When SiP2 (Pa-3) is measured, the volume is 15.36 Å³/atom (diffraction). When pyrite-type SiP2 (space group No. 205) is calculated with DFT (r2SCAN), the average volume per atom is 16 A^3/atom.
When I1 O4 Rb1 (I41/a) is measured, the volume is 19.04 Å³/atom (diffraction). When I1 O4 Rb1 (space group No. 88) is calculated with PBE0, the average volume per atom is 20 A^3/atom.
We ran r2SCAN+U on K2Mn5O10 (space group C2/m) and found that its average volume per atom is 11 A^3/atom.
When barium cerium palladium oxide (Ba2CePdO6) (space group No. 225) is calculated with DFT (r2SCAN), the average volume per atom is 15 A^3/atom.
When protactinium iron silicide (Pa2FeSi3) (space group No. 44) is calculated with DFT (r2SCAN), the average volume per atom is 18 A^3/atom.
We ran DFT (r2SCAN) on antiperovskite Co3ZnC and found that its average volume per atom is 10 A^3/atom.
When ytterbium manganese antimonide (YbMnSb2) (space group No. 129) is calculated with DFT (r2SCAN), the average volume per atom is 25 A^3/atom.
We ran DFT (r2SCAN) on Ti2Ta2VC5 (space group I4/mmm) and found that its average volume per atom is 10 A^3/atom.
In experiments on N1 O2 (P21/c), the volume is 13.54 Å³/atom (228 K, diffraction). We ran DFT (r2SCAN) on N1 O2 (space group No. 160) and found that its average volume per atom is 13 A^3/atom.
When intermetallic Ir2HfAl (space group No. 139) is calculated with DFT (r2SCAN), the average volume per atom is 16 A^3/atom.
When RbPb2F5 (space group I4/mcm) is calculated with r2SCAN+rVV10, the average volume per atom is 18 A^3/atom.
When KCa3SiCl3 (space group Pm-3m) is calculated with HSEsol, the average volume per atom is 26 A^3/atom.